First-principles data

ScGa2AlN4 (space group P3m1); PBE; unit-cell edge length a: 3.266 Å; lattice constant c: 10.55 Å
alpha-CuInSe₂, (110) facet, 6.2 Å thick layer; PBE+D3; E_vac − E_CBM: 4.28 eV; vs experimental value: CuInSe2 (I-42d): electron affinity = 4.58 eV
Ge (space group P-3m1), neutral Ge interstitial, 36-atom cell, from the pure elements; PET-OMat-S (machine-learned potential); defect formation enthalpy ΔHf: 2.45 eV
Li₅In₄ (space group P3̄m1, #164), aluminum-for-indium substitution (Al_In) (next to 3 In and 11 Li), site fraction 1/16; r2SCAN+rVV10; average DOS within approximately ±0.4 eV of the Fermi level: 0.164 states/eV per atom
B₄PN₃, atomically thin sheet; HSE06; theoretical bandgap: 3.80 eV
L21 NbRu₂Al; PBEsol; mean atomic volume: 14.4 Å³ per atom; vs experimental value: volume = 14.43 Å³/atom (diffraction)
PbSnSe2 (space group R-3m); HSEsol (remark: doubtful: the step to a band edge, which was taken from another method's bands, may not hold here); theoretical bandgap: 0.00 eV
HfTiNi₂Sn₂ (space group Pmn2₁, #31), (110) facet, 11.5 Å thick layer; PBE; mean nearest-neighbour (NN) spacing: 2.542 Å; z_max − z_min of the slab's atomic positions: 10.77 Å; minimum interatomic distance: 2.421 Å
zinc-blende InSb (space group F4̄3m, #216), (110) facet, 13.8 Å thick layer; PBEsol+D3(BJ); E_vac − E_VBM: 4.56 eV; vs experimental value: ionisation energy = 4.77 eV (single crystal, (110) face, 300 K, p-type, 5e14 cm-3, photoelectric emission)
zinc-blende AlP (space group F4̄3m, #216), (110) facet, 15.6 Å thick layer; PBE; E_vac − E_VBM: 5.72 eV
CdO, slab cut parallel to the (110) plane, roughly 9 angstroms thick; WC; theoretical bandgap: 0.59 eV
CuO (space group P42/mmc); PBE+D3(BJ) (remark: doubtful: it includes the strain energy of another functional's geometry); heat of formation: -0.56 eV per atom; vs experimental value: CuO (tenorite, C2/c): formation enthalpy = -157.3 kJ/mol, or -0.8152 eV/atom (298 K)
CaPbZrHfO₆ (space group R3m, #160); PBEsol (remark: doubtful: it includes the strain energy of another functional's geometry); heat of formation: -2.97 eV per atom
SnO2 (space group P3221), (0001) surface, 6.3 Å film; SCAN (remark: doubtful: it includes the strain energy of another functional's geometry); specific surface energy: 1.01 J m-2
SrZn2Sb2 (space group P-3m1); PBEsol; heat of formation: -0.46 eV per atom
GeO₂ (space group C2/m, #12), (001) facet, 19.2 Å thick layer; r2SCAN+D3(BJ) (remark: doubtful: it includes the strain energy of another functional's geometry); specific surface energy: 0.75 J m-2
Si3C5, sheet; PBEsol (remark: doubtful: the cell and its end members may not have kept one structure); mixing energy relative to isostructural C and Si sheets: 281.1 meV/atom
rock-salt ZrC (space group Fm-3m); PBE; average DOS within approximately ±0.2 eV of the Fermi level: 0.154 states/eV per atom; Fermi velocity averaged over the Fermi surface: 5.616 10⁵ m/s
CsOs₂O₆ (space group I4₁/amd, #141); r2SCAN; unit-cell edge length a: 7.178 Å; lattice constant c: 10.15 Å
La₂ScAlO₆ (space group Cm, #8); PBEsol; theoretical density: 4.923 g/cm³; mean nearest-neighbour (NN) spacing: 2.021 Å; unit-cell edge length a: 13.32 Å; unit-cell parameter b: 3.808 Å; lattice constant c: 5.931 Å; lattice angle β of the conventional cell: 91.32 deg
In₂B (space group Pnnm, #58), (001) facet, 3.8 Å thick layer; PBE; average DOS within approximately ±0.2 eV of the Fermi level: 0.455 states/eV per atom
Cd₄ZnTe₅ (space group R3m, #160), (112̄0) facet, 9.1 Å thick layer; PET-OMAD-S (machine-learned potential); specific surface energy: 0.25 J m-2
cubic Laves phase YAl₂, neutral vacancy on the yttrium sublattice (V_Y), cell size N_atoms = 24; WC; average DOS within approximately ±0.4 eV of the Fermi level: 0.467 states/eV per atom
Mg₄InSb (space group R3̄m, #166), neutral antimony-on-indium antisite defect (Sb_In), cell size N_atoms = 24; PBEsol; average DOS within approximately ±0.4 eV of the Fermi level: 0.283 states/eV per atom
WMoSe₄ (space group Pm, #6); LDA (remark: doubtful: it includes the strain energy of another functional's geometry); heat of formation: -0.67 eV per atom
Cd₂SSe (space group P3m1, #156); HSE06; theoretical bandgap: 1.66 eV
W₂MoGe₃Si₃ (space group Cm, #8), (010) facet, 7.0 Å thick layer; PBEsol (remark: doubtful: it includes the strain energy of another functional's geometry); specific surface energy: 2.23 J m-2
Hg₂TeS (space group P4̄m2, #115); PBEsol+D3(BJ); mean atomic volume: 28.7 Å³ per atom
TiSi₄C₅ (space group R3m, #160), neutral vacancy on the carbon sublattice (V_C) (site 3 of 5), 40-atom cell, chemical potentials of the pure elements; PBEsol; defect formation enthalpy ΔHf: 2.17 eV
LiBiBr₄ (space group C2/m, #12), atomically thin sheet, number of layers: 1; LDA (VWN); theoretical lowest direct bandgap: 2.557 eV
Sr2MgB2S6 (space group C2/m); HSE06@PBE; theoretical lowest direct bandgap: 2.736 eV
Fe3Ge (space group Pm-3m), (111) surface, 8.3 Å film; revPBE; average DOS within approximately ±0.2 eV of the Fermi level: 0.636 states/eV per atom; spin polarization around the Fermi energy: -53.72 %; maximum atom-resolved spin moment: 2.334 μB